vdW-DF3-opt2 run on Cu3SbSe3 [Pnma, orthorhombic] finished: volume = 20.5 Å³ per atom [measured: volume = 20.70 Å³/atom (diffraction)]
B3LYP run on BaPd(IO3)4 [P1, triclinic] finished: volume = 18.7 Å³ per atom [measured: volume = 16.60 Å³/atom (293 K, diffraction)]
HSE06 run on LaCOB [Cm, monoclinic] finished: volume = 13.0 Å³ per atom [measured: volume = 13.01 Å³/atom (diffraction)]
rVV10 run on α-NbO2 [I41/a] finished: volume = 12.1 Å³ per atom [measured: volume = 11.59 Å³/atom (diffraction)]
r²SCAN, at 300 K with vibrations run on Ba4Ru3O10 [Cmce, orthorhombic] finished: volume = 15.0 Å³ per atom
PBE0 run on kamiokite (Fe2Mo3O8) finished: volume = 11.1 Å³ per atom [measured: volume = 11.16 Å³/atom (diffraction)]
r²SCAN0 run on rock-salt PbTe [Fm-3m] finished: volume = 34.5 Å³ per atom [measured: volume = 33.60 Å³/atom (diffraction)]
PBE run on Bi2Hg3S2Cl8 [C2/m, monoclinic] finished: volume = 28.6 Å³ per atom [measured: volume = 26.40 Å³/atom (293 K, diffraction)]